DFT results

Lu1 O4 Ta1 [P-4m2], under 1.5 GPa
functional: optB88-vdW
cell volume per atom: 11 A^3/atom
measured: Lu1 O4 Ta1 (P2/c) at ambient pressure: volume = 11.92 Å³/atom (diffraction)

Hf1 N1 [F-43m], (110) biaxial strain, ε = -1%
functional: PBEsol
cell volume per atom: 14 A^3/atom
measured: unstrained Hf1 N1 (Fm-3m): volume = 11.53 Å³/atom (diffraction)

Ga1 In3 Se4 [I-42m]
functional: r²SCAN
cell volume per atom: 27 A^3/atom

HfVO4 [Pmn21]
functional: CHGNet 0.3.0 (machine-learned potential)
cell volume per atom: 13 A^3/atom

Y6ScGaN8 [C2/m], -1% uniaxial strain along [001]
functional: PET-OMat-S+D3(BJ) (machine-learned potential)
cell volume per atom: 13 A^3/atom

CdHgZn2Se4 [P3m1], +1% biaxial strain in the (0001) plane
functional: Stillinger-Weber (force field)
cell volume per atom: 25 A^3/atom

C2 Cr1 Hf3 N2 [P4mm], (001) biaxial strain, ε = -0.5%
functional: PBE
cell volume per atom: 12 A^3/atom

Cr1 O6 Te1 [Pm]
functional: PBE+D3(BJ)
cell volume per atom: 14 A^3/atom

Cl4 Cu1 Ga1 [Cmmm], under 6 GPa
functional: PBEsol
cell volume per atom: 18 A^3/atom
measured: Cl4 Cu1 Ga1 (P-42c) at ambient pressure: volume = 24.90 Å³/atom (288 K, diffraction)

Hf2 N3 Nb1 [I4/mmm]
functional: PBEsol
cell volume per atom: 11 A^3/atom

Hf2 O10 Zr3 [I4/mmm]
functional: SevenNet-l3i5 (machine-learned potential)
cell volume per atom: 11 A^3/atom

Cd4CuGaO6 [P2/m]
functional: PET-OMat-S (machine-learned potential)
cell volume per atom: 13 A^3/atom